DFT results

compound & symmetry & case & method & remark & electron work function [eV] & experiment \\
\hline
Zr$_2$CoP & P2$_1$/m & (010)-oriented surface, d$_{slab}$ = 5.5 Å & PBE & - & 3.43 & - \\
TiTaSi2 & P-6m2 & (11-20) surface, 7.3 Å film & PBE & - & 3.20 & - \\
In & Im-3m & (001)-oriented surface, d$_{slab}$ = 11.5 Å & SCAN & - & 3.89 & In (I4/mmm): work function 4.1 eV (approximate) \\
ordered W$_{0.5}$Mo$_{0.5}$Ge$_{0.5}$Si$_{1.5}$ & Amm2 & (010)-oriented surface, d$_{slab}$ = 6.8 Å & r2SCAN & - & 4.30 & - \\
TiAl$_2$ & Cmmm & (100)-oriented surface, d$_{slab}$ = 11.8 Å & PW91 & - & 4.23 & - \\
Be$_3$Ni & I4/mmm & (100)-oriented surface, d$_{slab}$ = 9.4 Å & PBE & - & 4.67 & - \\
3R-NbS$_2$ & - & isolated sheet, thickness of 3 layers & PBE+D3(BJ) & doubtful: the result may have an error that comes from the set-up or the analysis & 6.11 & - \\
ordered W$_{0.5}$Mo$_{0.5}$N & P3m1 & (11-20)-oriented surface, d$_{slab}$ = 8.7 Å & PBE & - & 3.95 & - \\
TiSSe & P3m1 & isolated sheet, thickness of 2 layers & LDA & - & 5.82 & - \\
body-centered cubic Nb & - & (110)-oriented surface, d$_{slab}$ = 14.0 Å & PBE & - & 4.51 & work function 4.63 eV ((110) face) \\
TiOBr & Pmmn & isolated sheet, thickness of 2 layers & LDA & - & 5.15 & - \\
Ge$_3$C & P3m1 & (11-20)-oriented surface, d$_{slab}$ = 5.3 Å & PBE & - & 4.71 & - \\
ZrTe2 & P-3m1 & sheet, 4 layers & PBE+D3(BJ) & - & 4.88 & - \\
hcp Ru & - & (10-10)-oriented surface, d$_{slab}$ = 11.6 Å & LDA & - & 5.15 & work function 4.6 eV (single crystal, (10-10) face, recommended from several methods) \\
CoNiCu$_2$Al$_6$ & P3m1 & (11-20)-oriented surface, d$_{slab}$ = 8.1 Å & r2SCAN & - & 4.72 & - \\
BaNi$_2$P$_2$ & I4/mmm & (100)-oriented surface, d$_{slab}$ = 5.9 Å & PBE & - & 3.28 & - \\
Au$_2$Al & - & (110)-cut slab, thickness of about 9 Å, with substitution of the outermost Al by Hf & LDA & - & 4.93 & - \\
HfMoSi & Pnma & (010)-oriented surface, d$_{slab}$ = 6.9 Å & PBEsol & - & 4.03 & - \\
Pt$_2$Ga$_3$ & P-3m1 & (0001)-oriented surface, d$_{slab}$ = 10.4 Å & PBEsol & - & 4.39 & - \\
FeMoSi$_2$ & P2$_1$ & (001)-oriented surface, d$_{slab}$ = 9.4 Å & PBEsol & - & 3.92 & - \\
Li$_4$Ag$_2$InBi & R3m & (11-20)-oriented surface, d$_{slab}$ = 11.6 Å & PBEsol & - & 3.82 & - \\
PtSTe & P3m1 & (11-20)-oriented surface, d$_{slab}$ = 5.8 Å & PBE+rVV10L & - & 5.11 & - \\
ordered Sc$_{0.5}$In$_{0.5}$N & R-3m & (10-10)-oriented surface, d$_{slab}$ = 5.6 Å & PBEsol & - & 4.64 & - \\
MoC & P63/mmc & (10-10) surface, 7.5 Å film & PW91 & - & 4.59 & MoC (phase not stated): work function 3.8 eV \\
VSi$_2$ & - & (0001)-cut slab, thickness of about 10 Å, with substitution of the outermost V by Mo & PBEsol & doubtful & 4.33 & - \\
GaPb$_2$Sn$_2$ & P2/c & (100)-oriented surface, d$_{slab}$ = 6.1 Å & PBEsol & - & 3.70 & - \\
TaMoGe2Si2 & C2/m & (100) surface, 4.1 Å film & PBEsol & - & 4.46 & - \\
GeBi$_2$S$_2$Te$_2$ & R-3m & (10-11)-oriented surface, d$_{slab}$ = 3.5 Å & LDA & - & 4.56 & - \\
RuNi$_2$Si$_6$ & P-3m1 & (10-10)-oriented surface, d$_{slab}$ = 10.0 Å & PBEsol & - & 4.89 & - \\
Hf$_5$NbC$_6$ & C2/m & (010)-oriented surface, d$_{slab}$ = 4.9 Å & PBE & - & 3.50 & - \\
ordered NiGe$_{0.5}$Si$_{0.5}$ & Pmc2$_1$ & (010)-oriented surface, d$_{slab}$ = 17.2 Å & r2SCAN & - & 4.38 & - \\
orthorhombic CrB & - & (001)-oriented surface, d$_{slab}$ = 8.7 Å & WC & doubtful & 4.55 & CrB (Cmcm): work function 3 eV (thermionic emission) \\